DFT (r2SCAN) predicts that CaGaGeH (P3m1) has a ΔHf of -0.53 eV atom⁻¹. DFT (r2SCAN) gives CaSnF6 (Fm-3m) a ΔHf of -3.32 eV atom⁻¹. HISS gives In3GaP4 (Pmm2) an atomic volume of 23.8 Å3/atom. CHGNet 0.3.0+D3(BJ) (machine-learned potential) gives Sc3VO4Br4 (Fmm2) (at 6 GPa) an atomic volume of 17.7 Å3/atom. Experimentally, BeO (P63mc) has a band gap of 10.6 eV (wurtzite). DFT (r2SCAN) predicts that wurtzite BeO (P63mc) has a calculated Eg of 8.52 eV. v2-sregTM gives VRuIrGa (F-43m) (at 4.5 GPa) a near-Fermi-level density of states (DOS, window half-width ≈ 0.2 eV) of 0.717 states/eV per atom, a mean Fermi speed of 1.704 10⁵ m/s, a near-EF spin polarization of 94.30 % and a largest on-site spin moment of 0.948 μB. DFT-LDA predicts that Ba2AgP (R-3m) has a hole effective mass (harmonic mean over directions) of 0.854 mₑ, a G_Hill of 13.73 GPa, an aggregate Young's modulus Y (VRH) of 35.54 GPa, a C11 of 49.96 GPa and a C12 of 16.96 GPa. MACE-MPA-0 (machine-learned potential) gives ZnAlAsS (R3m) (ε_biax = -3.6% in the (0001) plane) an atomic volume of 20.9 Å3/atom.